formula & space group & functional & compression modulus [GPa] & experiment \\
\hline
lanthanum ytterbium titanium oxide LaYbTi$_2$O$_6$ & P4/mmm & MACE-MPA-0 (machine-learned potential) & 184 & - \\
scandium aluminum nitride ScAlN$_2$ & P4/mmm & SevenNet-l3i5 (machine-learned potential) & 218 & - \\
HfZrGe$_2$O$_8$ & C222 & SevenNet-0 (machine-learned potential) & 166 & - \\
WHfCN & P4/mmm & DFT (PBEsol) & 320 & - \\
2H-MoTe2 & P63/mmc & rev-vdW-DF2 & 40 & bulk modulus 39.41 GPa (powder, synchrotron X-ray diffraction in a diamond anvil cell) \\
Cu3In2AlO6 & C2/m & MACE-MPA-0 (machine-learned potential) & 131 & - \\
zinc-blende SiSn & - & GFN1-xTB (tight binding) & 64 & - \\
B2 cobalt aluminide & Pm-3m & DFT-LDA & 210 & bulk modulus 162 GPa \\